First-principles data

| Compound | Symmetry | System | Theory | Remark | Result | expt. |
|---|---|---|---|---|---|---|
| Fe₃CoB₄ | Pm, #6 | -3% strain applied along the [010] axis | PBE | - | volume 7.8 Å³ per atom | - |
| TlAs | Pm-3m, #221 | - | r2SCAN | - | density of states within about 0.2 eV of the Fermi level 0.628 states/eV per atom | - |
| zinc-blende ZnTe | - | +1.5% strain applied along the [110] axis | r2SCAN | - | energy relative to the unstrained cell 1.346 meV/atom; uniaxial stress, positive in tension 1.009 GPa | - |
| LaRu₂Cd₂B | P4/mmm, #123 | +1.5% biaxial strain parallel to (001) | PBEsol | - | density of states within about 0.2 eV of the Fermi level 0.618 states/eV per atom; energy relative to the unstrained cell 5.769 meV/atom; mean in-plane stress, positive in tension 3.515 GPa | - |
| LiLaRu₂O₆ | P4/mmm, #123 | - | SevenNet-l3i5 (machine-learned potential) | - | lowest optical phonon at the zone centre (negative if imaginary) -261.8 cm⁻¹ | - |
| W2MoO9 | Cmmm | -2.25% biaxial strain in the (001) plane | r2SCAN | - | mean in-plane stress, positive in tension -11.74 GPa | - |
| ordered Mg₀.₆Zn₀.₄Se | I4/mmm, #139 | - | MACE-MPA-0+D3(BJ) (machine-learned potential) | - | shear modulus (Hill average) 44.98 GPa; Young's modulus (Hill average) 112.2 GPa; elastic constant C11 135.2 GPa; elastic constant C12 47.29 GPa; elastic constant C13 40.50 GPa; elastic constant C33 138.0 GPa | - |
| Pb4Se3Te | C2/m | - | PBEsol0 | - | calculated band gap 1.30 eV | - |
| Sc₂In₂Al₃N₇ | R3m, #160 | -3% biaxial strain parallel to (0001) | PBEsol | - | strain normal to the (0001) plane 1.218 % | - |
| ordered Hf₀.₅Zr₀.₅SnTe₄ | - | free-standing 2D crystal | LDA | - | work function 5.33 eV | - |
| rhombohedral BaTiO3 | R3m | -2.4% uniaxial strain along [1-100] | rigid-ion Morse (force field) | - | volume 12.7 Å³ per atom | unstrained BaTiO3 (R3m): volume = 12.84 Å³/atom (diffraction) |
| Ti₂Pd₃ | Cmcm, #63 | [010], [001] shear strain component = +1.2% | r2SCAN | - | density of states within about 0.2 eV of the Fermi level 0.678 states/eV per atom | - |
| ordered Hg₀.₂₅Zn₀.₇₅Te | P3m1, #156 | - | PBEsol | without LO-TO splitting | highest zone-center phonon frequency 192 cm⁻¹ | - |
| ordered Hf₀.₅Zr₀.₅O₂ | P4/mmm, #123 | - | PBE | doubtful: it includes the strain energy of another functional's geometry | formation energy -3.45 eV per atom | - |
| LaB₂ | P6/mmm, #191 | - | PBEsol | - | density of states within about 0.2 eV of the Fermi level 0.566 states/eV per atom; mean Fermi velocity 5.395 10⁵ m/s | - |
| TaP | P-6m2, #187 | -2.25% biaxial strain parallel to (11-20) | PW91 | - | density of states within about 0.2 eV of the Fermi level 0.161 states/eV per atom; mean Fermi velocity 4.103 10⁵ m/s; energy relative to the unstrained cell 20.70 meV/atom; mean in-plane stress, positive in tension -8.800 GPa | - |